Ru2PtPdTe8 (space group P-1, No. 2) | r2SCAN+rVV10 | total magnetic moment per atom 0.0 μB per atom
LiSrGaAl2N4 (space group P-1) | DFT (r2SCAN) | mean atomic volume 12 Å^3/atom
NbP (niobium monophosphide) (space group I4_1md, No. 109), (105) surface | DFT (r2SCAN) | surface formation energy 2.3 J m-2
SnSbSe2S2 (space group P-3m1, No. 164) | r2SCAN+rVV10 | heat of formation -0.3 eV/atom
Co2FeSi3 (space group Cmmm, No. 65) | DFT (r2SCAN) | largest site-resolved magnetic moment 0.92 μ_B | magnetization 0.40 T | spin polarization ratio at the Fermi energy (absolute value) 60 % | energy advantage of parallel spin alignment over the best alternative arrangement 54 meV per magnetic atom
AgTa2S4 (space group P63/mmc), element: Ag, temperature: 600, vacancies: 0 | PET-MAD corrected by r2SCAN+rVV10, by classical dynamics | logarithm of the silver tracer diffusion coefficient D* (or its upper limit) in the pristine crystal at 600 K -4.87 log₁₀ of cm²/s | activation energy for Ag diffusion in the perfect crystal from MD with a DFT-corrected potential 0.21 eV
CuIr2Mn (space group P4/nmm, No. 129) | DFT (r2SCAN) | mean atomic volume 13 Å^3/atom
BAs (space group R3m) | HSE06+D3 | calculated Eg^dir 3.31 eV | calculated fundamental gap including spin–orbit effects 1.71 eV | formation energy with respect to competing phases 7 meV per atom; vs measured: BAs (cubic (zinc blende), F-43m): band gap 1.82 eV (single crystal, 300 K, UV-visible absorption); BAs (zinc blende, F-43m): smallest direct gap 4.12 eV (300 K, spectroscopic ellipsometry)
Ba4MnCu4Ga (space group P2/m) | r2SCAN+rVV10 (remark: the magnetic order is undecided) | largest site-resolved magnetic moment 4.00 μ_B | magnetization 0.00 T | spin polarization ratio at the Fermi energy (absolute value) 0.00 % | energy advantage of parallel spin alignment over the best alternative arrangement -4 meV per magnetic atom
cubic aluminum monophosphide | G0W0@r2SCAN, before the exciton | calculated QP gap Eg (G₀W₀, no e–h interaction) 2.65 eV
SnZnLi2S4 (010) surface (space group Pc, No. 7) | DFT (r2SCAN) | IP 6.5 eV
PdFe3 (space group Pm-3n, No. 223) | DFT (r2SCAN) | total magnetic moment per atom 2.3 μB per atom
Li2Ti4N5 (space group C2/m) | DFT (r2SCAN) | B0 158 GPa
ReSrO4 (space group Cmcm, No. 63) | DFT (r2SCAN) | shear modulus μ 66 GPa | modulus of elasticity in tension 166 GPa
NiZrSiTe (space group P4/nmm, No. 129) | DFT (r2SCAN) | mean atomic volume 18 Å^3/atom
PbSn2I6 (space group P-31m), In on Sn's site | the study of a defect (r2SCAN+rVV10, against HSE06's band edges) | defect formation energy E_f (EF at midgap, most favorable chemical potentials) 0.27 eV
Sn9Sb6OSe2 (space group P31m) | DFT (r2SCAN) | heat of formation -0.1 eV/atom
MoSb2Te (space group P-1, No. 2) | DFT (r2SCAN) | B0 48 GPa
Li2ZnSnSe2S2 (space group P21) | DFT (r2SCAN) | total magnetic moment per atom 0.0 μB per atom
In2Sc2S (space group R-3m, No. 166) | hybrid DFT (HSE06) | calculated bandgap 0.0 eV
Bi2PdCs2 (010) surface (space group Cmce, No. 64) | r2SCAN+rVV10 | surface formation energy 0.3 J m-2
Zr3TaN2 (space group Cmcm), (310) surface | DFT (r2SCAN) | workfunction 3.7 eV
LaTa5O14 (space group Pmma) | DFT (r2SCAN) | ρ_calc 8.67 g/cm³ | formation energy with respect to competing phases 9 meV per atom | atomization energy per atom 7.41 eV/atom
DyLiO2 (space group Pnma, No. 62) | hybrid DFT (HSE06) (remark: 4f levels left out) | calculated Eg^dir 6.34 eV
Ca5Pb6Bi4Te18 (space group C2/m) | r2SCAN+rVV10 | heat of formation -0.8 eV/atom
CaSi4O9 (space group P-1) | DFT (r2SCAN) | self-trapped hole (STH) binding energy 1.40 eV | depth of the hole polaron level 3.07 eV | O-site self-trapped hole (STH) level above the valence band edge 3.07 eV
ZrPdSb (space group Pnma) | DFT (r2SCAN) | heat of formation -0.8 eV/atom
Ca3Au2Ga9 (space group Immm) | DFT (r2SCAN) | total magnetic moment per atom 0.0 μB per atom
Mn3Ta3N (space group I4_1md, No. 109) | DFT (r2SCAN) | heat of formation -0.5 eV/atom
MoSi2P4 (space group R3m) | DFT (r2SCAN) | ρ_calc 3.42 g/cm³ | formation energy with respect to competing phases -14 meV per atom | atomization energy per atom 4.43 eV/atom
OsNi30Si9 (space group Cm, No. 8) | DFT (r2SCAN) | total magnetic moment per atom 0.2 μB per atom
ordered Ba2Zr0.75Ti0.25Se0.5S3.5 (space group P4mm, No. 99) | vdW-DF3-opt2 | heat of formation -2.0 eV/atom